At the TPSS level, Li5PS4Cl2 (Amm2, #38) (+1.5% [010] uniaxial strain) shows a harmonic average of the effective mass of holes over crystal directions of 1.488 m_0.
According to r2SCAN meta-GGA, MgGeN2 (R-3m, #166) has a theoretical energy band gap of 3.0 eV. When MgGeN2 (Pna21) is measured, the band gap is 4.28 eV (film, optical transmittance).
At the PBEsol+U level, ScTiTaO6 (P42nm, #102) shows a CBM effective mass of 1.85 m_0.
At the DFT (PBE) level, TaCo2Ni (Pmm2, #25) shows an average volume per atom of 13 Å³ per atom.
According to vdW-DF-cx, TiGeO4 (Pnc2, #30) (in the SnGeO4 lattice) has a CBM effective mass of 1.25 m_0.
At the MACE-MPA-0 (machine-learned potential) level, CoAuB2 (Amm2, #38) (remark: without LO-TO splitting) shows a highest-frequency Γ mode without LO–TO splitting of 698 1/cm.
At the DFT (PBE) level, RbCdGeAs2 (P-1, #2) (uniaxial strain ∥ [100]: -3.6%, transverse dimensions constant) shows a nearest-neighbor distance averaged over all atoms of 2.711 angstrom, a shortest bond length from Cd to its first coordination sphere of 2.669 angstrom and a distance from cadmium to the furthest atom in its first coordination sphere of 3.224 angstrom.
According to DFT (PBEsol), pyrochlore Cd2Ta2O7 (+2% [110] uniaxial strain) has a theoretical minimum direct band gap of 2.293 eV.
At the PBE+D3(BJ) level, Al6Te2Se3S (Cm, #8) shows a formation energy of -0.6 eV atom⁻¹.
According to B3LYP, KLaTi2O6 (Amm2, #38) has a theoretical energy band gap of 3.9 eV.
At the MACE-MPA-0 (machine-learned potential) level, Mg2SnGeO6 (R3, #146) (under biaxial strain of +2% in the (11-20) plane) shows an average volume per atom of 11 Å³ per atom.
At the DFT-LDA level, La2Ag4PbGa (R-3m, #166) shows a formation energy of -0.3 eV atom⁻¹.
According to MACE-MPA-0 (machine-learned potential), InGaAsSb (Pmm2, #25) has an elastic Debye temperature θ_D of 217.5 K.
According to rev-vdW-DF2, VSiC2 (P63mc, #186) (at 5 gigapascals) has a D(E) averaged from about 0.2 eV below to about 0.2 eV above E_F of 0.507 states/eV per atom.
According to HSEsol, CdGeO2 (P4/nmm, #129) has a theoretical energy band gap of 2.1 eV.
According to DFT (PBE), a 2D slab of NbSe2 (+0.5% in-plane uniaxial strain perpendicular to the shortest lattice vector) has a D(E) averaged from about 0.2 eV below to about 0.2 eV above E_F of 0.910 states/eV per atom, a ΔE vs. the undeformed cell of 0.170 meV atom⁻¹ and a uniaxial stress (tension positive) of 0.389 N/m.
At the DFT-LDA level, FeCo2Pt (Pmm2, #25) (+2.4% [010] uniaxial strain) shows a D(E) averaged from about 0.2 eV below to about 0.2 eV above E_F of 1.003 states/eV per atom, a spin polarisation near the Fermi level of -49.12 % and a maximum spin magnetic moment on a single atom of 2.635 μ_B.
According to DFT (PBEsol), ordered Si0.5Ge0.25Sn0.25 (P3m1, #156) (-0.8% [11-20] uniaxial strain) has a D(E) averaged from about 0.2 eV below to about 0.2 eV above E_F of 0.070 states/eV per atom, a ΔE vs. the undeformed cell of 0.538 meV atom⁻¹ and a tension-positive uniaxial stress of -0.860 GPa.
At the DFT (PBE) level, CoAl (P213) shows a D(E) averaged from about 0.2 eV below to about 0.2 eV above E_F of 0.753 states/eV per atom.
At the CHGNet 0.3.0 (machine-learned potential) level, B3 AlAs (+1.2% [001] uniaxial strain) shows an average volume per atom of 24 Å³ per atom. Experiment gives unstrained AlAs (F-43m) a volume of 22.67 Å³/atom (diffraction).
According to DFT-LDA, In3GaSe3S (P3m1, #156) has a bulk modulus of 31 GPa.
According to DFT (PBE), LaLuAl2O6 (R3, #146) (under biaxial strain of -0.5% in the (0001) plane) (remark: doubtful) has a harmonic average of the effective mass of holes over crystal directions of 1.624 m_0.
At the PET-MAD-S 1.6+D3(BJ) (machine-learned potential) level, PbCaF4 (R-3m) shows a frequency of the lowest Γ-point optical mode (negative values denote imaginary frequencies) of 86.86 1/cm.
According to r2SCAN meta-GGA, ordered RuGe0.25Si0.75 (R3, #146) (under biaxial strain of -4.5% in the (0001) plane) has an average volume per atom of 13 Å³ per atom.